DFT results

Q: What does PET-MAD-S 1.6 (machine-learned potential) give for the V_Pt⁰ defect (11-fold site) in LaPt5Sb (space group P-1) (supercell size: 42 atoms, reference: pure elements)?
A: The energy of formation is 1.36 eV.

Experiment gives bulk In2S3 (I41/amd) a band gap of 2.12 eV (powder, optical characterisation).
Task: estimate the sX-LDA result for a (10-10) slab of epsilon-In2S3 (7.6-Å-thick slab).
Answer: calculated band-gap energy 2.09 eV